Simulation summary

r2SCAN+rVV10 predicts that AuCdBa6 (space group I4/mmm, No. 139) has an atomic volume of 48 A^3/atom.
WC gives K2Na4I5Cl (space group C2/m, No. 12) (+2.4% shear strain between [010] and [001]) a direction-averaged hole mass mh (harmonic mean) of 0.965 m_e.
PET-OMat-S (machine-learned potential) gives Ni2PtCo (space group I-4m2, No. 119) an elastic tensor component C44 of 120.1 GPa, a polycrystalline Poisson's ratio ν (Hill average) of 0.281, a longitudinal sound velocity vl (polycrystalline) of 4.893 km s⁻¹, a polycrystalline transverse sound velocity of 2.701 km s⁻¹ and a Debye temperature (elastic) of 390.3 K.
GGA-PBEsol predicts that Ti2MgB6 (space group P6/mmm, No. 191) has an E_form of -0.7 eV/atom.
LC-ωPBE predicts that SnTi2Zn2O8 (space group C2/m, No. 12) has a softest optical mode frequency at q = 0 (negative if unstable) of 49.03 cm^-1.
AM05 predicts that PdAs2O6 (space group P-31m) (+1% biaxial strain in the (10-10) plane, other dimensions held) has a DOS within ~0.2 eV of EF of 0.452 states/eV per atom.
DFT-LDA predicts that Ga5Mn2 (space group P4/mbm, No. 127) (at 12 GPa) has a DOS within ~0.4 eV of EF of 0.531 states/eV per atom, a spin polarisation in the vicinity of the Fermi level of -14.75 % and a maximum site-projected spin moment of 1.693 μ_B. As measured, Ga5Mn2 (P4/mbm) at ambient pressure has an ordered moment of 1.777 μB (for Mn, neutron diffraction).
PET-OMAD-S (machine-learned potential) predicts that InBa2Te4 (space group P21/m, No. 11) (+3% biaxial strain in the (001) plane) has an atomic volume of 38 A^3/atom.
PBEsol+DMFT predicts that CoReAs2 (space group P63/mmc) has a highest long-lived on-site d-electron moment in the paramagnetic (PM) phase of 0.119 μ_B, a largest instantaneous d-shell moment m_inst of 1.339 μ_B and a mass enhancement factor of 1.144.
rSCAN gives stannite Cu2CdGeSe4 (space group I-42m) (remark: doubtful: it includes the strain energy of another functional's geometry) an E_form of -0.4 eV/atom.
r²SCAN predicts that Sc8AsP3Te4 (space group R-3m, No. 166) has an atomic volume of 22 A^3/atom.
r2SCAN+rVV10 gives Sn4NiPd2 (space group R-3m, No. 166) (+4.5% uniaxial strain along [1-100]) an atomic volume of 20 A^3/atom.
BEEF-vdW predicts that RuGe (space group P6/mmm, No. 191) (on the lattice of FeGe) has a total magnetic moment per atom of 0.2 μB per atom.
HSE03 predicts that Mn3Fe3Pt2Ni2 (space group P4mm) (at 3 GPa) has a total magnetic moment per atom of 2.3 μB per atom.
r2SCAN+SOC gives Al3FeRu4 (space group P4/mmm, No. 123) (-2.25% uniaxial strain along [001]) a DOS within ~0.4 eV of EF of 0.618 states/eV per atom, a maximum site-projected spin moment of 2.763 μ_B and a max. abs. orbital moment on a single atom of 0.054 μ_B.
r²SCAN gives Ag3PtSc4 (space group P4/mmm, No. 123) a DOS within ~0.2 eV of EF of 0.694 states/eV per atom, a Hill shear modulus of 34.40 GPa, an isotropic Young's modulus in the Voigt–Reuss–Hill (VRH) scheme of 92.62 GPa, an elastic tensor component C11 of 134.7 GPa, an elastic tensor component C12 of 87.08 GPa and an elastic tensor component C13 of 84.58 GPa.
HSE gives Al2HgPo4 (space group I-4, No. 82) (+2% biaxial strain in the (001) plane) an a of 6.512 Å, a c of 11.95 Å, a density of 7.146 g/cm³, an average nearest-neighbor distance of 2.770 Å, a shortest Hg nearest-neighbour distance of 2.955 Å and a distance from Hg to its farthest first-shell neighbor of 2.955 Å.
HSE predicts that Ga2SiO5 (space group Pnma, No. 62) (at 9 GPa) has a theoretical E_gap of 5.8 eV.
GGA-PBEsol predicts that InPd2Zn (space group P63/mmc, No. 194) has a ΔE relative to Fm-3m of 157.2 meV atom⁻¹.
OFR2 gives Al3Ni2Ru4Ti3 (space group P-3m1, No. 164) (P-3m1 order with 33% unlike pairs) a DOS within ~0.4 eV of EF of 0.401 states/eV per atom, a spin polarisation in the vicinity of the Fermi level of 8.79 % and a maximum site-projected spin moment of 0.330 μ_B.
PET-OMat-S (machine-learned potential) predicts that YSc3Pd8Cu4 (space group Immm) (+1.5% uniaxial strain along [001], other dimensions held) has an E(ε) − E(0) of 2.068 meV atom⁻¹ and an applied uniaxial stress (σ > 0 for tension) of 2.758 GPa.
HSE06+D3 gives SnF4 (space group C2/c, No. 15) (at 1 GPa) a theoretical E_gap of 5.5 eV.
r2SCAN+rVV10 predicts that Mn2GeCl6 (space group C2/m, No. 12) (on the lattice of Mn2GeBr6) has an average nearest-neighbor distance of 2.579 Å and an average nearest-neighbor distance at the 3-coordinate Cl site of 2.623 Å.
rev-vdW-DF2 gives OsTa4 (space group I4/m, No. 87) an atomic volume of 17 A^3/atom.
DFT-LDA gives SnSi3CGe3 (space group P3m1, No. 156) (remark: doubtful: it includes the strain energy of another functional's geometry) an E_form of 0.2 eV/atom.
GGA-PBEsol gives Al4ScLa (space group Pmma, No. 51) a DOS within ~0.4 eV of EF of 0.567 states/eV per atom.
GGA-PBEsol predicts that BiTi2 (space group I4/mmm, No. 139) (at 6 GPa) has an atomic volume of 19 A^3/atom.
GGA-PBEsol predicts that InWO4 (space group P-3m1, No. 164) (-2% biaxial strain in the (10-10) plane) has a me* of 1.94 m_e.
GGA-PBEsol predicts that PdGdGe (space group P-62m, No. 189) has a density of 9.703 g/cm³, an average nearest-neighbor distance of 2.753 Å, an a of 7.164 Å, a c of 3.884 Å and an average nearest-neighbor distance at the 12-coordinate Ge site of 3.007 Å.
PET-OMat-S (machine-learned potential) predicts that Ag2Pd3Sb (space group Cmmm, No. 65) has a Hill shear modulus of 32.43 GPa, an isotropic Young's modulus in the Voigt–Reuss–Hill (VRH) scheme of 89.01 GPa, a polycrystalline Poisson's ratio ν (Hill average) of 0.372, a longitudinal sound velocity vl (polycrystalline) of 3.878 km s⁻¹, a polycrystalline transverse sound velocity of 1.748 km s⁻¹ and a Debye temperature (elastic) of 227.7 K.
rev-vdW-DF2 predicts that NbZrV2Se8 (space group P2/m) (at 1 GPa) has a total magnetic moment per atom of 0.1 μB per atom.
HSE predicts that SnZrBa2S6 (space group Pmn21, No. 31) has a theoretical Eg (direct) of 2.174 eV.